Task: estimate the HSE06 result for AsSeI (P21/c) (remark: it relaxed far from the starting structure).
Answer: calculated band gap 2.55 eV

In experiments on KZnF3 (Pm-3m), a = 4.055 Å.
Task: estimate the optB86b-vdW result for cubic perovskite KZnF$_{3}$.
Answer: lattice constant a 4.075 Å

Experimentally, Na2SrGeS4 (R3c) has a band gap of 3.8 eV (powder, optical absorption edge).
Q: What does PBE0 give for rhombohedral Na$_{2}$SrGeS$_{4}$ (R3c, rhombohedral)?
A: The calculated least direct gap is 4.53 eV.

Q: What does MS2 give for cubic CeS (Fm$\bar{3}$m, cubic)?
A: The elastic constant C33 is 209 GPa, the elastic constant C44 is 26.1 GPa and the elastic constant C66 is 26.1 GPa.